Al4P2BiSb (P-4m2, No. 115)
functional: PET-OMAD-S (machine-learned potential)
lowest q = 0 optical phonon frequency ν_opt (minus sign if imaginary): 48.03 1/cm

YMn2Zn (R3m, No. 160)
functional: MACE-MPA-0 (machine-learned potential)
formation energy per atom: -0.1 eV atom⁻¹

TaNb2VN4 (Pmm2, No. 25)
functional: PET-OMAD-S (machine-learned potential)
lowest q = 0 optical phonon frequency ν_opt (minus sign if imaginary): 184.1 1/cm

FeNiP (P-62m, No. 189)
functional: DFT (PBEsol)
electronic DOS in a window of about ±0.2 eV centered on the Fermi energy: 0.618 states/eV per atom
near-EF spin polarization: -70.05 %
largest on-site spin moment: 1.298 μ_B

LaMgPd2Zn (I-4m2)
functional: r2SCAN meta-GGA
mean atomic volume: 20 Å^3/atom

CdZn3O4 (P-4m2), -1% uniaxial strain along [001]
functional: HSE06 hybrid DFT
calculated min. direct gap: 1.839 eV
strain energy: 0.217 meV atom⁻¹
tension-positive uniaxial stress: -0.525 GPa
observed: CdZn3O4 (alloy, P63mc): band gap 2.46 eV (film, near-band-edge luminescence)

TaMoSi2 (Pmm2, No. 25)
functional: PET-MAD-S 1.6 (machine-learned potential)
remark: doubtful: it relaxed to a cell whose proportions differ from the given one's by over 8%
mean atomic volume: 15 Å^3/atom

zinc hexafluorostannate (R-3, No. 148)
functional: HSE06 hybrid DFT
calculated E_gap: 6.3 eV

Na3La3S3Te2Se (Cm, No. 8)
functional: DFT (PBEsol)
directionally averaged hole effective mass (harmonic mean): 0.804 m₀
Voigt–Reuss–Hill shear modulus: 19.34 GPa
aggregate Young's modulus Y (VRH): 49.03 GPa
Voigt-Reuss-Hill Poisson ratio ν_VRH: 0.268
polycrystalline longitudinal elastic wave velocity vl: 3.670 km/s

La3CaAu (Pm-3m, No. 221)
functional: r2SCAN meta-GGA
electronic DOS in a window of about ±0.2 eV centered on the Fermi energy: 2.533 states/eV per atom
isotropically averaged Drude plasma energy: 2.754 eV
⟨ρλ⟩ (orientational average): 12.07 10⁻¹⁶ Ω m²

CsK2AgO2 (I4/mmm, No. 139)
functional: DFT-LDA
remark: doubtful: it includes the strain energy of another functional's geometry
formation energy per atom: -1.1 eV atom⁻¹

InGa3Te2S2 (P3m1, No. 156), +2.25% shear deformation between [1-100] and [11-20]
functional: DFT-LDA
strain energy: 1.016 meV atom⁻¹
shearing stress (τ): 0.570 GPa

SnSi3 (P-3m1, No. 164), pressurized to 6 GPa
functional: r2SCAN meta-GGA
remark: without LO-TO splitting
ω_max(Γ): 510 1/cm

BaSrLa4Cd2O10 (I422), on the lattice of BaSrLa4Zn2O10
functional: DFT (PBEsol)
remark: without LO-TO splitting
ω_max(Γ): 685 1/cm

Mo6RuAg (Pm-3, No. 200)
functional: optB86b-vdW
remark: doubtful: it includes the strain energy of another functional's geometry
formation energy per atom: 0.2 eV atom⁻¹

Cs2AgAuTe2 (P-6m2, No. 187)
functional: HSE06 hybrid DFT
mean atomic volume: 38 Å^3/atom

CdHgZn6Se8 (P3m1, No. 156)
functional: r2SCAN meta-GGA
lowest q = 0 optical phonon frequency ν_opt (minus sign if imaginary): 16.18 1/cm
κL (⊥ c, 300 K): 3.340 W m-1 K-1

CsSnGaF6 (P1, No. 1), -3.6% uniaxial deformation along [001], cell otherwise fixed
functional: r2SCAN meta-GGA
remark: doubtful
strain energy: 1.525 meV atom⁻¹
tension-positive uniaxial stress: -0.762 GPa

FePdCu2 (P4mm, No. 99)
functional: DFT (PBEsol)
B0: 178 GPa

Mg2SSe (R-3m)
functional: PET-OMat-S (machine-learned potential)
directionally averaged lattice thermal conductivity κL at 300 K: 4.630 W m-1 K-1
κL (⊥ c, 300 K): 4.518 W m-1 K-1
c-axis phonon thermal conductivity κph at T = 300 K: 4.855 W m-1 K-1
average lattice thermal conductivity of the isotopically pure crystal at 300 K: 4.734 W m-1 K-1

In3Ga3AlP7 (R3m)
functional: DFT (PBEsol)
polycrystalline transverse sound velocity: 3.100 km/s
Debye temperature from elastic constants: 364.6 K

Be2Cd2STe3 (Pmm2), on the lattice of Be2Hg2STe3
functional: r2SCAN meta-GGA
remark: without LO-TO splitting
ω_max(Γ): 488 1/cm

Ba2Ag5BiSe2S4 (C2/m)
functional: rev-vdW-DF2
remark: doubtful: it includes the strain energy of another functional's geometry
ΔH_mix relative to Ba2Ag5BiS6 (C2/m) and Ba2Ag5BiSe6 (C2/m): 3.4 meV atom⁻¹

BaRh (P63/mmc)
functional: optB86b-vdW
electronic DOS in a window of about ±0.2 eV centered on the Fermi energy: 0.612 states/eV per atom
average Fermi velocity: 5.265 10⁵ m/s

Hf2InB2 (Cmmm, No. 65), fixed Ti2InB2 cell
functional: DFT (PBEsol)
electronic DOS in a window of about ±0.2 eV centered on the Fermi energy: 0.266 states/eV per atom
isotropically averaged Drude plasma energy: 4.691 eV
⟨ρλ⟩ (orientational average): 14.66 10⁻¹⁶ Ω m²

Sb2SSeTe (P2_1/m, No. 11)
functional: HSE06+D3(BJ)
calculated E_gap: 0.4 eV

PdRhIn2 (P4/mmm)
functional: DFT (PBEsol)
calculated E_gap: 0.0 eV

Zn2Al (Cmmm, No. 65)
functional: r²SCAN+rVV10
electronic DOS in a window of about ±0.2 eV centered on the Fermi energy: 0.280 states/eV per atom

Ta2Pb (I4/mmm, No. 139), under biaxial strain of -2.4% in the (110) plane
functional: MS2
mean atomic volume: 19 Å^3/atom

Sr2Cd2In6O12Te (Fmm2, No. 42)
functional: r2SCAN meta-GGA
mass density: 4.709 g/cc
⟨dNN⟩: 2.118 angstrom
lattice parameter a: 13.85 angstrom
b lattice parameter: 14.06 angstrom
c-axis length: 10.20 angstrom
average nearest-neighbor distance around Sr (CN = 3): 2.366 angstrom

cesium bromodichloride (R-3m, No. 166)
functional: DFT-LDA
electron effective mass m*: 0.74 m₀

wurtzite magnesium selenide (P6_3mc, No. 186), under biaxial strain of -4.5% in the (10-10) plane
functional: PET-OMat-S (machine-learned potential)
mean atomic volume: 26 Å^3/atom